First-principles data

We ran r2SCAN on SrMgAu₂Ge₂(112̄0) (No. 164) (6.6 Å thick layer) and found that its mean distance to the nearest neighbour is 2.702 Å, its distance between the film's outermost nuclei is 4.992 Å and its shortest distance between two atoms is 2.572 Å.

We ran SG4 on the (10-11) surface of Pt2Sn3 (R-3c) (5.6 Å film) and found that its work function is 4.37 eV.

When TaNb2W8 (C2/m) is calculated with PBEsol, the density of states within about 0.4 eV of the Fermi level is 0.422 states/eV per atom.

We ran r2SCAN on a neutral molybdenum-on-hafnium antisite defect (MoHf) in HfMoSb (No. 139) (30 atoms per supercell, pure elements as reference) and found that its formation energy is 2.16 eV.

When La₂Rh₃Zn (No. 166) is calculated with r2SCAN, the lattice constant a is 5.735 Å and the lattice constant c is 11.96 Å.

We ran SevenNet-l3i5 (machine-learned potential) on Cs2TaBr2I4 (C2/m) and found that its elastic constant C44 is 4.12 GPa, its Poisson's ratio (Hill average) is 0.323, its longitudinal speed of sound in a polycrystal is 1.638 km/s, its transverse speed of sound in a polycrystal is 0.837 km/s and its elastic Debye temperature is 79.26 K.

We ran r2SCAN on Sb substituting for Te (next to 2 Ti and 1 Zr) in ZrTiSe3Te (Pm) (1 in 4) and found that its density of states within about 0.4 eV of the Fermi level is 0.308 states/eV per atom.

When CrSb₃S₈ (No. 166) is calculated with HSE03, the largest spin moment on one atom is 2.883 μB.

We ran PET-OMat-S (machine-learned potential) on TiTaNi₂Si₂ (No. 38) and found that its formation energy is -0.40 eV per atom.

When HfAg₅ (No. 123) is calculated with mBEEF, the density of states within about 0.4 eV of the Fermi level is 0.481 states/eV per atom.

We ran HSE06 on Zn₂WCu₁₂ (No. 12) and found that its theoretical band gap is 0.00 eV.

When a neutral vacant lanthanum site (VLa) in La₂Pd₆Zn (No. 164) (27-site supercell) is calculated with r2SCAN, the density of states within about 0.4 eV of the Fermi level is 0.340 states/eV per atom.

When La₈Si₇Ge (No. 8) is calculated with vdW-DF-C09, the density of states within about 0.4 eV of the Fermi level is 0.807 states/eV per atom.

We ran PBEsol on a neutral vacant hafnium site (VHf) in Mg₅HfAg₄ (No. 123) (40-site supercell) and found that its density of states within about 0.4 eV of the Fermi level is 0.440 states/eV per atom.

We ran HSE06 on the (11-20) surface of Ca2NH (R-3m) (10.6 Å film) and found that its surface energy is 1.23 J/m².

When Sr3BiO6 (R-3) is calculated with HSE06, the elastic constant C33 is 119.8 GPa, the elastic constant C44 is 26.25 GPa and the Poisson's ratio (Hill average) is 0.323.

We ran PBEsol on BaInGe(112̄0) (No. 156) (4.6 Å thick layer) and found that its work function is 3.27 eV.

When the (100) surface plane of FePt (iron platinum) (No. 12) (13.0 Å thick layer) is calculated with PBEsol, the surface energy is 2.03 J/m².

We ran r2SCAN on a neutral Al-on-As antisite (site 1 of 7) in InAl7As7Sb (Cm) (48-atom cell) (remark: doubtful: the moment doesn't fit the electron count, so bands are partly filled on this k-mesh) and found that its net spin moment of the cell is 1 μB and its largest spin moment on one atom is 0.152 μB.

In the lab, SiC (P63mc) shows a volume of 10.34 Å³/atom (diffraction). We ran PET-MAD-S 1.6 (machine-learned potential) on 2H-silicon carbide and found that its volume is 10.4 Å³ per atom.

We ran PBEsol on NbW₂Rh₃Al₆ (No. 65) and found that its bulk modulus is 190 GPa.

When PdNiIn₃(101̄0) (No. 164) (11.5 Å thick layer) is calculated with r2SCAN, the work function is 4.45 eV.

When HfRhCoGa (No. 216) is calculated with PBEsol, the magnetic moment is 0.03 μB per atom.

We ran SevenNet-0 (machine-learned potential) on a neutral vacant magnesium site (VMg) in Mg₂GdNi₉ (No. 166) (36 atoms per supercell, pure elements as reference) and found that its formation energy is 2.20 eV.

When the (100) surface of Co2NiAl (I-4m2) (9.1 Å film) is calculated with PBEsol, the surface energy is 2.57 J/m².

When bismuth incorporated on the molybdenum sublattice (BiMo) in A15 Mo₃Al (dopant: Bi, 8.33%) is calculated with r2SCAN, the density of states within about 0.4 eV of the Fermi level is 0.620 states/eV per atom.

We ran r²SCAN+rVV10 on a sheet of PdCuBr6 (C2/m) (2 layers) and found that its electron affinity is 6.11 eV.

When manganese incorporated on the silver sublattice (MnAg) in AgInSe₂ (silver indium selenide) (No. 166) (substitution level 1/7) is calculated with rMS-RPBEl (remark: doubtful: it includes the strain energy of another functional's geometry), the substitution energy is -1.16 eV.

We ran rev-vdW-DF2 on Hf₂CN(001) (No. 141) (9.1 Å thick layer) and found that its density of states within about 0.2 eV of the Fermi level is 0.166 states/eV per atom.

When Pb₅S₃Te₂ (No. 166) is calculated with SOGGA, the hole mass (harmonic mean over directions) is 0.140 m_e.

We ran r2SCAN on monoclinic silver carbonate and found that its shear modulus (Hill average) is 17.16 GPa, its Young's modulus (Hill average) is 47.41 GPa, its Poisson's ratio (Hill average) is 0.382, its longitudinal speed of sound in a polycrystal is 3.834 km/s, its transverse speed of sound in a polycrystal is 1.677 km/s and its elastic Debye temperature is 242.8 K.

We ran r2SCAN on silver incorporated on the niobium sublattice (AgNb) in NbIr₃ (No. 221) (dopant: Ag, 12.5%) and found that its lattice constant a is 3.905 Å, its mean distance from the doped site to its 12 nearest neighbours is 2.792 Å and its change in volume per atom is 0.076 %.